{"compound": "MoAsBr", "system": "Se substituting for Br in a sheet, 1 in 12", "method": "LDA", "remark": "doubtful: it includes the strain energy of another functional's geometry", "substitution energy [eV]": 0.14}
{"compound": "Janus SnSSe", "system": "2D sheet, 4 layers thick", "method": "PBE+D3(BJ)", "avg. NN distance r_NN [Å]": 2.642, "geometric thickness (center to center of the outermost atoms) [Å]": 20.89, "average layer spacing d_avg [Å]": 5.938}
{"compound": "zinc-blende InSb(110)", "system": "thickness t = 11.7 Å", "method": "HSE06", "E_vac − E_VBM [eV]": 4.90, "experimental value": "ionisation energy = 4.77 eV (single crystal, (110) face, 300 K, p-type, 5e14 cm-3, photoelectric emission)"}
{"compound": "tetragonal TiMoN(110)", "space_group": "I4_1md", "system": "thickness t = 5.9 Å", "method": "PBEsol", "density of states within about 0.2 eV of the Fermi energy [states/eV per atom]": 0.949}
{"compound": "chalcopyrite AgAlSe2(110)", "space_group": "I-42d", "system": "thickness t = 4.2 Å", "method": "LDA", "theoretical smallest direct gap [eV]": 2.865, "experimental value": "bulk AgAlSe2 (I-42d): band gap = 2.7 eV (powder, diffuse reflectance)"}
{"compound": "monoclinic ordered Al0.5Ga1.5O3", "space_group": "Cm", "method": "MACE-MPA-0+D3(BJ) (machine-learned potential)", "mean atomic volume [Å³/atom]": 10.3}
{"compound": "MgCdHg2Br8", "system": "sheet", "method": "PBEsol+D3(BJ)", "mixing enthalpy ΔH_mix with respect to CdHgBr4 and MgHgBr4 in the same 2D structure [meV atom⁻¹]": 0.863}
{"compound": "theta-Al2O3(100)", "system": "thickness t = 11.5 Å", "method": "rSCAN", "electron affinity [eV]": 2.20, "experimental value": "Al2O3 (phase not stated): electron affinity = 1.92 eV"}
{"compound": "Mo2Ga5", "space_group": "P4/mbm", "system": "(100) surface, 9.1 Å film", "method": "PBEsol", "electron work function [eV]": 4.51}
{"compound": "trigonal ordered Cd0.5Mg0.5S0.5Te0.5", "space_group": "P3m1", "method": "HSE06@PBE", "theoretical band gap [eV]": 1.41}
{"compound": "trigonal ordered Mg0.25Zn0.75O(11-20)", "space_group": "P3m1", "system": "thickness t = 4.9 Å", "method": "PBE", "electron affinity [eV]": 3.93}
{"compound": "tetragonal ordered InAs0.6Sb0.4(100)", "space_group": "I-4m2", "system": "thickness t = 6.7 Å", "method": "r2SCAN", "avg. NN distance r_NN [Å]": 2.702, "distance between the top and bottom atomic planes of the slab [Å]": 5.199, "shortest interatomic distance [Å]": 2.641}
{"compound": "Ir2Ni", "system": "(0001)-oriented film, ~13 Å slab cut parallel to {111} of the cubic parent structure, with Ru occupying the outermost Ir sites", "method": "RPBE", "remark": "doubtful", "density of states within about 0.2 eV of the Fermi energy [states/eV per atom]": 1.584, "maximum local spin moment [μ_B]": 0.000}
{"compound": "rhombohedral MgS2(11-20)", "space_group": "R-3m", "system": "thickness t = 5.9 Å", "method": "rVV10", "remark": "doubtful: it includes the strain energy of another functional's geometry", "surface energy γ [J m-2]": 0.77}
{"compound": "trigonal Ge2Si9C", "space_group": "P3m1", "system": "neutral vacancy on the silicon sublattice (site 8 of 9), 48-site supercell, all Δμ = 0 relative to the elemental phases", "method": "PET-OMat-S (machine-learned potential)", "formation energy [eV]": 1.69}
{"compound": "bcc Fe(001)", "space_group": "Im-3m", "system": "thickness t = 4.2 Å", "method": "PW91", "density of states within about 0.2 eV of the Fermi energy [states/eV per atom]": 1.219, "DOS spin polarization near E_F [%]": -67.27, "maximum local spin moment [μ_B]": 2.919}